W2B (ditungsten boride) in I4/mcm (-0.75% biaxial strain in the (110) plane) was studied in PET-OMAD-S (machine-learned potential), where its volume equals 12 Å³ per atom. Experiment gives unstrained W2B (I4/mcm) a volume of 12.26 Å³/atom (diffraction). Within HSE06, ZrSnNa2Se2S2 in P2/m is found to have a volume of 24 Å³ per atom. TlTeS in P1 was studied in r2SCAN, where its volume equals 32 Å³ per atom. Within r2SCAN, PbHOBr in P63mc is found to have a volume of 20 Å³ per atom. WVNbTi in F-43m (at 3 GPa) was studied in PBEsol, where its volume equals 15 Å³ per atom. Within MS-PBEl, Pt4Si3Ge in R3m is found to have a volume of 15 Å³ per atom. Within HSE06, Pt3CoRu2V2 in Fmmm is found to have a volume of 13 Å³ per atom. Within LDA, ZnCd3S4 in P3m1 is found to have a volume of 23 Å³ per atom. AgCu3Cs4 in Pmm2 (-1% biaxial strain in the (001) plane) was studied in PET-OMat-S (machine-learned potential), where its volume equals 41 Å³ per atom. ZrSSe in P-3m1 was studied in HSE06+D3(BJ), where its volume equals 23 Å³ per atom. Within r2SCAN, MgZrRhAl in F-43m is found to have a volume of 17 Å³ per atom. CaPbTe2 in Cmmm was studied in PBEsol, where its volume equals 32 Å³ per atom. Within PBEsol, HgCd4Te5 in I-4 is found to have a volume of 34 Å³ per atom. Within optPBE-vdW, YCuO2 in C2/m is found to have a volume of 16 Å³ per atom. B2 AlSc in Pm-3m was studied in PBEsol, where its volume equals 19 Å³ per atom. NaIF2 in P63/mmc was studied in r2SCAN, where its volume equals 21 Å³ per atom. Within PET-OMat-S (machine-learned potential), CuLuSi in P63mc is found to have a volume of 17 Å³ per atom. As measured, CuLuSi (P63/mmc) has a volume of 17.33 Å³/atom (diffraction). FeB-type titanium monosilicide in Pnma (-0.8% biaxial strain in the (100) plane) was studied in r2SCAN, where its volume equals 15 Å³ per atom. Hg4ZnMgSe4Te2 in Cm (at 2 GPa) was studied in HISS, where its volume equals 28 Å³ per atom. NiY2P in Amm2 was studied in mBEEF, where its volume equals 20 Å³ per atom. Within r2SCAN+D3(BJ), ScRbGeBr3Cl3 in P1 is found to have a volume of 33 Å³ per atom. Within LDA, Sc3AsS2 in Immm is found to have a volume of 17 Å³ per atom. Within PBEsol, Zn3Rh2La in P6/mmm is found to have a volume of 17 Å³ per atom. CoFe4Zr in R3m was studied in MACE-MPA-0 (machine-learned potential), where its volume equals 13 Å³ per atom. Within r2SCAN, LuSr2AsO6 in Fm-3m is found to have a volume of 13 Å³ per atom. Within PBEsol, Zn2GeSiAs4 in I-4 is found to have a volume of 22 Å³ per atom. Within SevenNet-0 (machine-learned potential), GaZn2Pt2 in P-3m1 is found to have a volume of 17 Å³ per atom. Within PET-OMAD-S (machine-learned potential), Cd2BaCs2Se4 in C2/m (+1.2% uniaxial strain along [100]) is found to have a volume of 34 Å³ per atom. MgCa5Ge2O2 in Imm2 was studied in LDA, where its volume equals 19 Å³ per atom. Within PET-OMat-S (machine-learned potential), Bi2Ba3 in P-3m1 is found to have a volume of 48 Å³ per atom. Within MS0, AuNO3 in R-3c is found to have a volume of 13 Å³ per atom. Within r2SCAN, YRhInGa4 in P4/mmm is found to have a volume of 19 Å³ per atom.